DFT results

1. Heusler Ni2TiIn, compare: mixture: DFT-PBEsol GGA-PBEsol atomic volume 13.75 Å3/atom, energy of formation ΔEf (GGA-PBEsol) -0.381 eV per atom; vs expt.: formation enthalpy = -114 kJ/mol (298 K, direct reaction calorimetry)
2. Ag2 Ba2 F12 V1 (P-1), transition: Néel: HSE06 fit to orders mean-field T_N from exchange constants fitted to magnetic orderings in HSE06 57 K, θCW (HSE06, fit to magnetic configurations) -56 K, width of the magnon spectrum from mapping HSE06 energies of magnetic orders onto a spin model 23 meV, spin-wave speed c from a spin model fitted to HSE06 energies of magnetic orderings 2.8 km/s
3. Ca1 Cd3 O4 (Cmmm): DFT-r2SCAN volume per atom 13.2 Å3/atom
4. Au1 Nb1 S2 (P-6m2): DFT-r2SCAN density ρ 7.82 g/cm3, signed distance to the hull of all other phases (positive above) -34 meV atom⁻¹, DOS(EF) 0.06 per eV per atom
5. Ge1 K3 Te3 (C2/c): r²SCAN+rVV10 net magnetization 0.00 μB/atom
6. Mn1 O4 Tb1 (I41/amd): r²SCAN+U K0 139 GPa
7. As2 Ca2 O1 Sr2 (I4/mmm): AFQMC on cohesion (with the RPA's size correction) cohesive energy from auxiliary-field quantum Monte Carlo 4.14 eV per atom, proportion of the cohesion energy arising from correlation effects 36 %
8. P2-NaCoO2: r²SCANh computed minimum direct band gap 3.34 eV, density ρ 5.12 g/cm3, signed distance to the hull of all other phases (positive above) 13 meV atom⁻¹